DFT results

compound & space group & case & theory & calculated bandgap energy [eV] & expt. \\
\hline
AcGaO$_{3}$ & #221 & - & HSE & 5.03 & - \\
scandium tribromide & #148 & - & HSE & 4.17 & optical gap 3.5 eV (p to d band edge, approximate, optical absorption) \\
Cs$_{2}$LiBiBr$_{6}$ & #164 & - & HSE & 4.03 & - \\
LiAsSe$_{2}$ & #9 & - & HSE & 1.41 & optical gap 1.06 eV (at an unstated temperature) \\
SrAcPt2Sb2 & P-3m1 & - & r²SCAN & 0.00 & - \\
SbNTeO7 & C2 & - & r2SCAN+D4 & 2.17 & - \\
iodine bromide & #63 & - & HSE & 2.08 & - \\
LiNiAl$_{2}$ & #225 & - & r²SCAN & 0.00 & - \\
SiSeS & #46 & - & HSE & 3.71 & - \\
CaGe(BO$_{3}$)$_{2}$ & #148 & - & r²SCAN & 5.50 & - \\
Ca$_{3}$MgSi$_{2}$ & #31 & - & HSE & 0.61 & - \\
RbBaSb & P63/mmc & start: r²SCAN & GW (G₀W₀@r2SCAN) & 1.25 & - \\
PbPdS & #198 & - & r2SCAN+rVV10 & 0.00 & - \\
LiVN$_{2}$ & #166 & - & HSE & 0.27 & - \\
Rb2InBrCl2 & I4/mmm & - & HSE & 2.63 & - \\
lithium aluminum disulfide & #122 & - & HSE & 4.55 & - \\
RbCaSb & #129 & - & HSE & 2.15 & - \\
LiH$_{2}$Cl$_{3}$ & #15 & - & HSE & 7.19 & - \\
Ca2RhPdH6 & Fm-3m & - & r²SCAN & 0.00 & - \\
ordered SnTe$_{0.25}$Se$_{1.75}$ & #156 & - & r2SCAN+rVV10 & 0.59 & - \\
half-Heusler TiPtSn & - & - & HSE & 1.31 & - \\
vanadium aluminium carbide MAX phase & - & - & r2SCAN+rVV10 & 0.00 & band gap 0 eV (MAX phase, a metal, no gap) \\
Bi2CdHfO6 & R3 & - & HSE & 4.24 & - \\
AuPbSb & #186 & - & r2SCAN+rVV10 & 0.00 & - \\